First-principles data

Crystal & Space group & Case & Functional & Result & experiment \\
\hline
ZnBeS2 & I-42d & - & r2SCAN+rVV10 & calculated band gap 3.5 eV & - \\
GeTe2O8 & C2/m, No. 12 & - & vdW-DF3-opt2 & heat of formation -1.0 eV/atom & - \\
In4Al15BAs20 & P1, No. 1 & - & r2SCAN+rVV10 & heat of formation -0.5 eV/atom & - \\
La2Bi2Ti3O12 & I4/mmm, No. 139 & - & DFT-HSE06 & volume per atom 13 A^3/atom & - \\
Y3Se4 & Cmmm & - & DFT-r2SCAN & net magnetization 0.0 Bohr magnetons per atom & - \\
orthorhombic barium metasilicate & - & - & DFT-r2SCAN & heat of formation -3.2 eV/atom & formation enthalpy = -3.3655 eV/atom (298 K) \\
Mn3CoNi2 & P-3m1 & - & DFT-r2SCAN & calculated band gap 0.0 eV & - \\
calcium acetylide & Pa-3, No. 205 & - & DFT-HSE06 & calculated direct band gap 4.86 eV & - \\
AlVO4 & C2/m & - & DFT-r2SCAN & calculated density 3.70 g/cm3; signed distance to the hull of all other phases (positive above) 11 meV atom⁻¹; E_coh 6.12 eV/atom & - \\
Cs2MgCl4 & Pnma, No. 62 & - & DFT-r2SCAN & volume per atom 35 A^3/atom & volume = 34.72 Å³/atom (diffraction) \\
Sc3Rh4Al & P4/nmm, No. 129 & - & anisotropic Eliashberg theory in r2SCAN & anisotropic Eliashberg Tc (r2SCAN, with any spin-orbit correction) 0.0 K & - \\
Cu4Al4Si7P12Se4 & P-4 & - & r2SCAN with the gap of HSE06, with independent particles & n_max at 1310 nm 3.05 & - \\
Zr3Ni2CuSn3 & P3m1, No. 156 & (0001) slab, nonmagnetic calculation & DFT-r2SCAN & surface formation energy 1.6 J m⁻² & - \\
BaSn2S2 & P-3m1, No. 164 & - & r2SCAN+rVV10 & B0 39 GPa & - \\
Ba4Os6O19 & I23 & - & a learned potential, Reuss's bound at 300 K, on a structure that the potential relaxed and DFT didn't & bulk modulus in the Reuss approximation at room temperature computed with a machine-learned force field 123.8 GPa & - \\
Rh4Be3Al & Im-3m, No. 229 & spin-orbit: if heavy & DFT-r2SCAN & electrical resistivity due to phonon scattering at room temperature in the direction of highest conductivity (r²SCAN plus any spin-orbit coupling correction) 4.14 uOhm cm; ρ_max/ρ_min over directions (r2SCAN, SOC-corrected where applicable) 1.00; r2SCAN Ziman electron-phonon resistivity at 77 K, SOC-corrected where applicable 0.46 uOhm cm; relative increase in electron-phonon resistivity with temperature at room temperature in r²SCAN (spin-orbit correction included, if any) 0.403 % per K; Drude momentum relaxation time of electrons at room temperature in r2SCAN, with any spin-orbit coupling correction included 20.9 fs; plasma energy ħω_p calculated with r2SCAN, including any SOC shift 7.51 eV & - \\